DFT results

| crystal | symmetry | system | observed | method | volume [Å3/atom] |
|---|---|---|---|---|---|
| intermetallic VWPt6 | P-6m2 | - | - | SCAN | 14.5 |
| intermetallic Zr3Ru | Immm | - | - | optB86b-vdW | 19.7 |
| indium bismuth oxide (InBiO4) | Cmmm | biaxially strained by +1.5% in the (001) plane | - | r²SCAN | 13.6 |
| Zr2CO | R-3m | under 6 GPa | - | DFT-LDA | 11.8 |
| AgAsS | Pnma | - | - | GGA-PBEsol | 22.7 |
| Ta3In | P4/mmm | - | - | HSE | 18.7 |
| zinc-blende beryllium sulphide | F-43m | under 4.5 GPa | - | AFQMC | 13.7 |
| intermetallic HfPd2Cu | I4/mmm | - | - | rev-vdW-DF2 | 15.3 |
| magnesia (MgO) | P4_2/mnm | - | MgO (Fm-3m): volume = 9.34 Å³/atom (296 K, diffraction) | GGA-PBEsol | 12.4 |
| intermetallic LuPt2Al3 | P6/mmm | - | - | SOGGA | 16.7 |
| 4H-germanium | - | biaxially strained by +2.4% in the (11-20) plane | unstrained Ge (Fd-3m): volume = 22.63 Å³/atom (298 K, diffraction) | PET-MAD-S 1.6 (machine-learned potential) | 23.9 |
| intermetallic CeCuAl3 | Fmm2 | - | - | PET-OMat-S (machine-learned potential) | 18.9 |
| monoclinic gallium sesquisulfide | Cc | - | volume = 21.34 Å³/atom (294 K, diffraction) | PET-OMat-S (machine-learned potential) | 22.9 |
| potassium cesium phosphide (KCs2P) | Fm-3m | - | - | optPBE-vdW | 39.6 |
| ordered Mg0.75Cd0.25Te | P-43m | - | - | optB88-vdW | 34.9 |
| BaVSbO6 | P312 | - | - | PET-OMAD-S (machine-learned potential) | 14.8 |